formula & space group & case & method & remark & average volume per atom [Å³/atom] & measured \\
\hline
SnKI2Br & Amm2, No. 38 & external pressure of 3 GPa & DFT-PBEsol & - & 38.5 & - \\
ZnMn2O4 & I4_1/a, No. 88 & - & DFT-PBEsol & not the ground state & 10.6 & ZnMn2O4 (I41/amd): volume 10.80 Å³/atom (diffraction) \\
Ti2GaCuO6 & P4/mmm, No. 123 & - & DFT-PBE & - & 11.4 & - \\
KCd4P3 & R-3m & -1.5% biaxial strain in the (0001) plane & PBEsol+D3(BJ) & - & 22.2 & unstrained KCd4P3 (R-3m): volume 24.20 Å³/atom (200 K, diffraction) \\
InCuC2O6 & R-3, No. 148 & - & SevenNet-l3i5 (machine-learned potential) & - & 10.7 & - \\
SnHfSr2O6 & I4/m, No. 87 & - & DFT-PBEsol & - & 13.3 & - \\
anatase HfO2 & - & - & DFT-PBEsol & - & 13.9 & HfO2 (P21/c): volume 11.53 Å³/atom (diffraction) \\
cubic perovskite SnBaO3 & - & +2% isotropic strain within the (111) plane & PET-OMAD-S (machine-learned potential) & - & 14.4 & unstrained SnBaO3 (Pm-3m): volume 13.87 Å³/atom (diffraction) \\
Bi2Te & P-3m1, No. 164 & +0.75% isotropic strain within the (0001) plane & PBE+D3 & - & 34.4 & - \\
fcc Al & - & - & DFT-PBE & - & 16.4 & volume 16.41 Å³/atom (diffraction) \\
CuTi & P-6m2, No. 187 & external pressure of 1.5 GPa & DFT-r2SCAN & - & 14.0 & CuTi (P4/mmm) at ambient pressure: volume 14.08 Å³/atom (diffraction) \\
CuCo & P4/nmm, No. 129 & - & PET-OMat-S (machine-learned potential) & - & 11.3 & - \\
cubic SnMg2 & - & - & r²SCAN+rVV10 & - & 25.6 & volume 25.73 Å³/atom (diffraction) \\
ordered Al0.25Ga0.75Sb & P-43m, No. 215 & [111] axis strained uniaxially by -1.2% & DFT-PBE & - & 29.9 & - \\
ordered W0.5Mo0.5O3 & P4mm, No. 99 & - & DFT-PBE & - & 14.5 & - \\
B4SbP3 & P-43m, No. 215 & +1% isotropic strain within the (110) plane & PET-OMat-S (machine-learned potential) & - & 13.5 & - \\
PtSnS2Se2 & P2/m, No. 10 & - & r²SCAN+D3(BJ)-ATM & doubtful: it relaxed to a cell whose proportions differ from the given one's by over 8% & 22.9 & - \\
Pd2Ge & P6_3/mmc, No. 194 & - & PET-OMat-S (machine-learned potential) & - & 15.3 & - \\
ZnPbSSe & P3m1, No. 156 & external pressure of 6 GPa & DFT-PBE & - & 25.7 & - \\
Sc2La3N5 & C2/m, No. 12 & - & DFT-PBEsol & - & 15.3 & - \\
K2MnS2 & Ibam & -1.6% uniaxial strain along [100] & DFT-PBEsol & - & 26.1 & unstrained K2MnS2 (Ibam): volume 27.06 Å³/atom (diffraction) \\
Na2TaNbO6 & Amm2 & +1.6% uniaxial strain along [010] & MACE-MPA-0 (machine-learned potential) & - & 13.0 & - \\
ScInBi2O6 & R3 & - & DFT-r2SCAN & - & 14.2 & - \\
Ti2NbHfO8 & P422, No. 89 & - & DFT-PBEsol & - & 10.1 & - \\
Ti3ZrSi3Ge & Pm, No. 6 & -1.5% isotropic strain within the (010) plane & DFT-PBE & - & 15.8 & - \\
TiAs & Fm-3m, No. 225 & -1.5% isotropic strain within the (001) plane & DFT-r2SCAN & - & 16.9 & - \\
AlPbAuLi & F-43m, No. 216 & - & DFT-PBEsol & - & 19.9 & - \\
ReMo2WS8 & Imm2, No. 44 & +2.4% isotropic strain within the (010) plane & PBE+D3(BJ) & - & 17.8 & - \\
ordered Cd0.5Zn0.5O & R3m, No. 160 & - & DFT (LDA) & - & 13.5 & - \\
CuPt-ordered In0.5Al0.5P & R3m, No. 160 & -1.5% isotropic strain within the (0001) plane & DFT-PBE & - & 23.0 & - \\
Rh2S3 & R-3c, No. 167 & external pressure of 1.5 GPa & DFT-PBE & - & 16.4 & Rh2S3 (Pbcn) at ambient pressure: volume 15.54 Å³/atom (diffraction) \\
Ti4ZnPbC2 & P-6m2 & -1% uniaxial strain along [11-20] & MACE-MPA-0 (machine-learned potential) & - & 14.7 & - \\